DFT results

| formula | space group | case | functional | remark | result | measured |
|---|---|---|---|---|---|---|
| MoSe2 | P21/m | sheet, 1 layer | PBE+D3(BJ) | - | work function 5.03 eV | MoSe2 (hexagonal monolayer, P63/mmc): work function 4.27 eV (monolayer, 300 K, UPS secondary electron onset) |
| cobalt nickel silicide CoNi3Si2 | Pmc2_1 | substitutional Ge impurity at the Si site (next to 4 Co and 6 Ni), 1 in 8 | PBEsol | - | substitutional energy 0.92 eV | - |
| ordered Ge0.5Si0.5O2 | Cmmm | (010)-oriented surface, 6.1 Å film | optB88-vdW | - | calculated minimum direct band gap 2.414 eV | - |
| L12 Fe3Pt | Pm-3m | (111)-oriented surface, 8.5 Å film | PBE | doubtful | magnetic moment 2.20 Bohr magnetons per atom | - |
| ordered NiGe0.5Si0.5 | Pmm2 | - | PBE | doubtful: it includes the strain energy of another functional's geometry | heat of formation -0.27 eV/atom | - |
| H5As3O10 | P-1 | - | HSE06@PBE | - | calculated maximum gap around the Fermi energy 5.454 eV; calculated energy of the lowest unoccupied state relative to the highest occupied state 5.454 eV | - |
| Ge4S2TeSe | Pm | - | HSE06 | - | calculated band-gap energy 1.22 eV | - |
| cerium nickel germanide CeNi2Ge2 | I4/mmm | (100)-oriented surface, 4.1 Å film | SevenNet-0 (machine-learned potential) | - | E_surf 0.91 J m⁻² | - |
| Gd8O8SeS3 | P-3m1 | - | PBE | - | heat of formation -3.13 eV/atom | - |
| diamond cubic Si | - | - | SCAN | - | cell volume per atom 20.0 Å3/atom | volume 20.02 Å³/atom (diffraction) |
| Ni-Fe compound NiFe | R-3m | (11-20)-oriented surface, 6.3 Å film | PBE | - | N(E) within ~0.2 eV of EF 1.063 states/eV per atom; degree of spin polarisation around EF -66.49 %; maximum local spin moment 2.975 μ_B | - |
| C | R-3m | atomically thin sheet, 2 layers | rev-vdW-DF2 | - | cleaving energy 0.40 J m⁻² | - |
| ordered ZrSi0.5Ge0.5 | Pmn2_1 | (100)-oriented surface, 7.6 Å film | PBE | doubtful: it includes the strain energy of another functional's geometry | E_surf 1.63 J m⁻² | - |
| ordered Sn0.75Ge0.25Se | R3m | - | PET-OMat-S (machine-learned potential) | - | single-crystal elastic constant C44 28.65 GPa; highest phonon frequency at q = 0 for the cell used in the calculation 158.7 cm^-1; Poisson's ratio (Voigt–Reuss–Hill average) 0.296; longitudinal sound velocity vl (polycrystalline) 3.195 km/s; transverse wave speed cT in a polycrystalline solid 1.719 km/s; θD from the mean sound velocity 189.4 K | - |
| zirconium oxide ZrO2 | Pca2_1 | (010)-oriented surface, 10.1 Å film | LDA | - | calculated minimum direct band gap 3.317 eV | bulk ZrO2 (monoclinic, P21/c): smallest direct gap 5.3 eV (electron energy loss spectroscopy) |
| Ru-Rh compound RuRh | R-3m | (11-20)-oriented surface, 6.7 Å film | PBEsol | - | E_surf 3.10 J m⁻² | - |